{"formula": "ZrRu2CaO6", "sg": "R32", "case": "at 10 GPa", "xc": "DFT-PBEsol", "volume [Å³/atom]": 10.3}
{"formula": "Al2Sr", "sg": "Fd-3m", "case": "on the lattice of SrPd2", "xc": "LAK", "density of states within about 0.2 eV of the Fermi level [states/eV per atom]": 0.403}
{"formula": "GaB5N4P2", "sg": "P3m1", "xc": "PET-OMat-S (machine-learned potential)", "remark": "doubtful: it includes the strain energy of another functional's geometry", "formation energy [eV/atom]": 0.12}
{"formula": "ordered In0.2Ga0.8N", "sg": "I-4m2", "xc": "revPBE+D3(BJ)", "mean electron effective mass [m_e]": 0.11}
{"formula": "ordered Ga0.5Al0.5As", "sg": "Cm", "case": "+0.8% biaxial strain in the (100) plane", "xc": "HSE06@PBE", "computed band gap [eV]": 1.57}
{"formula": "MnFeNi6", "sg": "P4/mmm", "xc": "DFT (LDA)", "density of states within about 0.2 eV of the Fermi level [states/eV per atom]": 0.891, "spin polarisation near the Fermi level [%]": -17.19, "largest spin moment on one atom [μB]": 2.914}
{"formula": "molybdic anhydride (MoO3)", "case": "2D form, +3% biaxial strain in its plane", "xc": "PBE0@PBE", "computed smallest direct gap [eV]": 5.331}
{"formula": "tetragonal tungsten silicide", "xc": "DFT-PBEsol", "volume [Å³/atom]": 13.4, "expt.": "volume = 13.48 Å³/atom (diffraction)"}
{"formula": "WTaO4", "sg": "Cmmm", "case": "-1% biaxial strain in the (001) plane", "xc": "DFT-PBE", "computed band gap [eV]": 0.00}
{"formula": "MnAgRbO3", "sg": "Pna21", "xc": "PBE+U", "lattice constant a [Å]": 7.024, "lattice constant b [Å]": 10.75, "lattice constant c [Å]": 5.394}
{"formula": "TiRu3O8", "sg": "P2/m", "case": "-3% biaxial strain in the (001) plane, other dimensions held", "xc": "DFT-PBE", "density of states within about 0.4 eV of the Fermi level [states/eV per atom]": 0.585}
{"formula": "Sn3SiGe5C9", "sg": "P31m", "case": "-1% biaxial strain in the (0001) plane", "xc": "SevenNet-0 (machine-learned potential)", "energy relative to the unstrained cell [meV/atom]": 3.007, "mean in-plane stress, positive in tension [GPa]": -3.621}